First-principles data

MgTi3C2N2(01-18) surface (R-3m)
functional: DFT-r2SCAN
surface energy: 1.48 J/m²

KSnCl3 (Pna21), (013) surface
functional: r2SCAN+rVV10
surface energy: 0.21 J/m²

InGa3O6 (Cm)
functional: DFT-HSE06
calculated least direct gap: 3.68 eV
calculated band gap with spin-orbit coupling: 3.38 eV
experiment: In0.5Ga1.5O3 (alloy, monoclinic beta-Ga2O3 type (dominant), C2/m): band gap = 4.55 eV (film)

BaSrCa5Bi2SiO6 (Fmm2)
functional: DFT-HSE06
calculated least direct gap: 1.51 eV